Calculated properties

According to r²SCAN, NiPt2Zn [Cmmm] has a shear modulus G of 84 GPa and a Young's modulus of 222 GPa.
According to PBEsol, NbS [P-6m2] has a theoretical density of 6.84 g/cm^3, an energy relative to competing phases of 24 meV/atom and an electronic DOS g(EF) of 0.62 per eV per atom.
At the r²SCAN level, Pd2AgGa [P4/mmm] shows a bulk modulus B of 145 GPa.
At the HSE06 level, Cu2CdGeTe3Se [Cm] shows a calculated energy band gap of 0.73 eV.
At the r²SCAN+rVV10 level, the (010) face of AgCu16Hg8Si7Te24S8 [Cm] shows a surface energy per unit area of 0.50 J m⁻².
According to r²SCAN+rVV10, Y2NICl2 [C2/m] has a shear modulus G of 15 GPa and a Young's modulus of 37 GPa.
According to r²SCAN+rVV10, double perovskite Ba2ScSbO6 has a theoretical density of 6.49 g/cm^3, an energy relative to competing phases of -150 meV/atom and an atomisation energy per atom of 5.90 eV/atom. In experiments on Ba2ScSbO6 (tetragonal), the density is 6.54 g/cm³.
At the B3LYP level, Lu7Bi8MnO32 [C2] shows a theoretical density of 8.80 g/cm^3.
At the r²SCAN level, CeNiRh2B [P4mm] shows a bulk modulus B of 189 GPa.
According to r²SCAN+D4, ZnC4N2H14Cl4 [P21/c] has a heat of formation of -0.53 eV/atom.
According to r²SCAN, CaSn2O5 [Cmcm] has a theoretical density of 5.20 g/cm^3, an energy relative to competing phases of 96 meV/atom and an atomisation energy per atom of 4.99 eV/atom.
According to r²SCAN, Dy4GeSe3 [I4/mmm] has an elongation of the crystal's equilibrium form of 1.05, a flatness of the equilibrium crystal habit of 1, an area-weighted mean surface energy from the Wulff construction of 0.69 J m⁻², a formation energy of a 5 nm nanoparticle of -1.736 eV/atom, a particle sphericity from the Wulff construction of 0.81 and a {001} Wulff area fraction of 32 %.
At the the RPA on parting layers (on PBEsol's orbitals, with r²SCAN+D4's spacing and relaxation) level, boron nitride (BN) [Fmm2] shows an exfoliation energy in the random phase approximation of 15.8 meV/Å^2.
According to r²SCAN, the (110) face of Zr2Zn3Al [Pmm2] has a surface energy per unit area of 1.73 J m⁻².
According to r²SCAN, KPt4Si4 [I422] has a mean atomic volume of 18.1 Å³ per atom.
According to r²SCAN, the (20-1) face of Hf8C2N3 [C2/m] has a work function φ of 3.57 eV.
At the r²SCAN+rVV10 level, Cd24Be7SnSe32 [P-43m] shows a mean atomic volume of 25.7 Å³ per atom.
According to r²SCAN, a dilute Cu solute in ZrTa2N [P4/nmm] has a copper heat of solution of 0.87 eV, a copper solution energy E_sol at saturation of 0.93 eV, a misfit volume of Cu of -5.7 Å^3 and a heat of solution at saturation minus that from the element of 0.07 eV.
At the r²SCAN+rVV10 level, La2Bi4O9 [C2] shows a heat of formation of -2.14 eV/atom.
According to a search for hops corrected in HSE06 (with a learned potential, which alone relaxed some or all structures), MgMo2O4 [Fd-3m] (remark: here with no correction for the supercell's size) has an activation energy for oxygen migration in all three dimensions by the vacancy mechanism, calculated with HSE06 of 1.70 eV.
According to the study of adsorption in BEEF-vdW (on RPBE's structures), the (100) face of NbIr [Pmma] has a σ_BEEF-vdW(ΔE_ads(H)) of 0.10 eV.
According to r²SCAN, yttrium difluoride (YF2) [I4/mmm] has a theoretical density of 5.05 g/cm^3, an atomisation energy per atom of 5.59 eV/atom and an electronic DOS g(EF) of 0.259 per eV per atom.
At the r²SCAN level, Ti2Fe3Ge [P63/mmc] shows a net magnetization of 0.69 μB per atom.
At the r²SCAN level, Y2ZnGa3 [P3m1] shows a heat of formation of -0.69 eV/atom.
At the PBEsol level, Ti2N [Cmcm] shows a mean atomic volume of 12.4 Å³ per atom. Measurements on Ti2N (I41/amd) find a volume of 12.58 Å³/atom (diffraction).
At the r²SCAN level, TiSi2O6 [C2/c] shows a calculated energy band gap of 3.88 eV.
At the r²SCAN level, ErFe2Si2 [I4/mmm] shows a mean atomic volume of 15.3 Å³ per atom.
According to HSE06, Ca2BiVO6 [Cmc21] has a total (electronic + ionic) dielectric constant of 11.8. In the lab, it shows a static permittivity of 11.9 (by microwave resonance, on a polycrystal).
According to PET-MAD, the (100) face of Zr2TaRu5B2 [P4/mbm] has a MLIP molecular adsorption energy of CO (MLIP-relaxed structures) of -2.76 eV.
According to r²SCAN, the (131) face of FePt5 [Cmmm] has a r²SCAN adsorption energy E_ads of molecularly adsorbed H2S of -0.83 eV.
At the r²SCAN level, a dilute N impurity in rock salt titanium carbide shows an E_sol(N_C) of -3.29 eV, a solution energy of N on the C site at saturation of -0.14 eV and a volume change per N atom substituting for C of -1.4 Å^3.
At the r²SCAN+rVV10 level, Ca35WN12Te18 [P1] shows a bulk modulus B of 50 GPa.